vdW-DF-cx gives VTiNbS6 [#8] a total magnetic moment per atom of 0.19 μB per atom.
HSE06 predicts that Pb4CdS3Se2 [#160] (-0.75% equibiaxial strain in (11-20)) has a computed band gap of 0.96 eV.
HSEsol gives Pt3RhCo6 [#156] a total magnetic moment per atom of 1.36 μB per atom.
HSE06 predicts that MgCoSn2O6 [R3] has an effective mass of electrons of 0.30 m_e.
PBEsol gives Fr4K2ICl5 [#164] an effective mass of electrons of 0.39 m_e.
r²SCAN+SOC gives FeAl [Pm-3m] (-2% uniaxial strain along [110]) a total magnetic moment per atom of 0.40 μB per atom.
mBEEF predicts that ZrRh6Al [#123] (remark: doubtful: it includes the strain energy of another functional's geometry) has an enthalpy of formation of -0.68 eV atom⁻¹.
PBEsol gives KAuF4 (potassium tetrafluoroaurate) [#123] a V/N of 19.4 Å^3/atom. Experiment gives KAuF4 (I4/mcm) a volume of 17.01 Å³/atom (diffraction).